DFT results

Within DFT (LDA), Ca3SbBr2Cl (P4/mmm) is found to have a calculated E_gap of 1.50 eV.
Within DFT-PBEsol, PdAuPtSn2 (P3m1) (remark: without LO-TO splitting) is found to have a highest phonon wavenumber at q = 0 (without LO–TO splitting) of 198 1/cm.
Within DFT-r2SCAN, BaZnBO3F (P-6) is found to have a formation energy from the elements of -2.81 eV atom⁻¹.
NiAs-type barium oxide (P63/mmc) (-1% (11-20) biaxial strain) was studied in sX-LDA, where its calculated E_gap equals 3.54 eV. In the lab, unstrained BaO (Fm-3m) shows a band gap of 4.2 eV (single crystal).
Within DFT-PBEsol, In6Sb3Te2Se (C2/m) is found to have a formation energy from the elements of -0.19 eV atom⁻¹.
Within DFT-PBEsol, wolframite-type NiMoO4 (P2/c) (+1% biaxial strain in the (010) plane) (remark: not the ground state; without LO-TO splitting) is found to have a highest phonon wavenumber at q = 0 (without LO–TO splitting) of 777 1/cm. Experimentally, unstrained NiMoO4 (P2/c) has a highest zone-centre phonon of 852 cm⁻¹ (polycrystal, 295 K, Raman spectroscopy).
NbCu2 (I4/mmm) was studied in WC, where its near-Fermi-level density of states (DOS, window half-width ≈ 0.2 eV) equals 0.780 states/eV per atom.
Within PET-OMat-S (machine-learned potential), Fe5Ga (C2/m) (uniaxial [010] strain of +1.6%) (remark: without LO-TO splitting) is found to have a highest phonon wavenumber at q = 0 (without LO–TO splitting) of 308 1/cm.